Computed values

Crystal, Symmetry, System, Theory, Remark, Result, expt.
Sb2Te2S, R-3m, -, r2SCAN+rVV10, -, net spin moment 0.00 μ_B/atom, -
Ru2TiSc, Fm-3m, -, r2SCAN, -, color coordinate difference a* − b* 1.7, -
InMg2SbN4, Pmn21, -, r2SCAN, -, D_calc 5.09 g/cc; signed distance to the hull of all other phases (positive above) 7 meV/atom; E_coh 3.89 eV per atom, -
C11b CuHf2, -, -, r2SCAN, -, incompressibility 127 GPa, -
In2GeS4, C2/m, (100) surface plane, r2SCAN, -, surface energy per unit area 0.07 J m-2, -
NiWO4, P2/c, -, "PBEsol, on the structure from r2SCAN+U", -, ε_∞ (PBEsol) 8.85, -
TiWSe, P4/nmm, -, r2SCAN, -, shear modulus 47 GPa; Young's modulus 115 GPa, -
ZrSiO4, I41/amd, -, r2SCAN+rVV10, -, highest AO figure of merit for longitudinal acoustic waves 0.39 10⁻¹⁵ s³/kg; largest Brillouin scattering figure of merit n⁷p²/ρv 49.0 10⁻⁹ m² s/kg; dn_avg/dP -0.61 10⁻³ per GPa; maximum stress-optic coefficient 8.43 per TPa, -
SnP2S6, R3, -, strained cells' stresses (r2SCAN+rVV10), -, longitudinal modulus used as AMSET input 48 GPa, -
Bi5Sn2Ba4, P2/m, (112) surface plane, r2SCAN+rVV10, -, E_vac − E_F 3.45 eV, -
Co5Fe12Y2, R-3m, (02-21) surface plane, r2SCAN, -, surface energy per unit area 2.20 J m-2, -
anatase TiO2, -, -, r2SCAN, -, shear modulus 62 GPa; Young's modulus 168 GPa, "TiO2 (rutile, P42/mnm): shear modulus 109.48 GPa (single crystal, 298 K, Hill average from single-crystal constants, Brillouin scattering), Young's modulus 283 GPa (ceramic)"
MnMg4S5, I-4, -, r2SCAN+rVV10, -, minimum optical phonon frequency at q = 0 114 1/cm, -
ordered Mg0.25Cd0.75Se, I-42m, (001) surface plane, r2SCAN, -, surface energy per unit area 0.50 J m-2, -
CaMg3SiN4, I41/a, -, HSE06, -, atomic volume 12.0 A^3/atom, "volume 12.18 Å³/atom (293 K, diffraction)"
ε-Ti2N, -, -, PBEsol, -, resistivity ρ at 300 K 20.2 uOhm cm, -
SnCdRb2Te4, I-42m, -, "PBEsol, with HSE06's band energies", -, weighted electron mobility μ(m*_DOS/m_e)^(3/2) 19 cm²/Vs; μ_n (∥ c) 85 cm²/Vs, -
chalcopyrite CuBS2, -, -, Boltzmann equation in r2SCAN, -, "fraction of the phonon thermal conductivity carried by interband tunneling at 300 K (r2SCAN BTE) 1.93 %; ratio of κ_L in the most conductive direction to that in the least conductive at 300 K (Boltzmann transport, r²SCAN) 1.16; κ_lat along the lowest-conductivity axis (T = 300 K, BTE, r²SCAN) 10.99 W m-1 K-1; mean phonon Γ/ω at 300 K (r2SCAN BTE) 1.60 %; mean phonon thermal conductivity at 300 K calculated with the r2SCAN functional 11.6 W m-1 K-1", -
CuIn2AsTe2, I-4m2, "temperature: 300, mass of: Cu, mass: 107.9", "Boltzmann equation in the hybrid HSE06, with Cu's mass set to 107.9", -, "direction-averaged lattice thermal conductivity κ_lat at 300 K from the HSE06 phonon BTE with one element's atomic mass altered 6.26 W m-1 K-1; lattice thermal conductivity along the most conductive direction at 300 K from the Boltzmann transport equation (HSE06, atomic mass of one element changed) 7.03 W m-1 K-1; lowest directional κ_L at 300 K from the HSE06 phonon Boltzmann transport equation with one element's mass modified 4.71 W m-1 K-1; κ_L,max/κ_L,min at 300 K (HSE06 phonon BTE, mass of one element altered) 1.49; mean lattice thermal conductivity κ_l at 300 K from HSE06 Boltzmann transport, with all elements monoisotopic and one assigned a different mass 6.30 W m-1 K-1; mean relative phonon linewidth at 300 K (BTE, HSE06, one element's mass changed) 1.77 %", -
Ni2CoCa4C5, C2/m, -, r2SCAN+rVV10, -, atomic volume 15.4 A^3/atom, -
Al2Fe5Si, I4/mmm, -, r2SCAN, -, atomic volume 11.9 A^3/atom, -
Dy2CF2, P-3m1, (0001) surface, r2SCAN+rVV10, 4f levels left out, VBM depth below vacuum 4.06 eV, -
Sr4Al2O8, P1, -, r2SCAN, -, heat of formation -2.87 eV per atom, -
SnGaAgS4, I-4, temperature: 300, r2SCAN+rVV10, -, "lattice contribution to the thermal conductivity at 300 K, maximized over direction (Boltzmann equation, r2SCAN functional) 4.89 W m-1 K-1; direction-averaged phonon thermal conductivity of the isotopically pure crystal at 300 K from the Boltzmann transport equation with r2SCAN 3.81 W m-1 K-1; four-phonon (4ph) share of scattering among the phonons responsible for heat transport at 300 K from the Peierls–Boltzmann equation in r2SCAN 19.8 %; phonon mean free path at 50% cumulative lattice thermal conductivity at 300 K (BTE, r2SCAN) 24.2 nm; lattice thermal conductivity along the a axis at 300 K from the Boltzmann transport equation with r2SCAN 4.89 W m-1 K-1; b-axis κ_l at T = 300 K obtained by solving the BTE with the r²SCAN functional 4.89 W m-1 K-1", -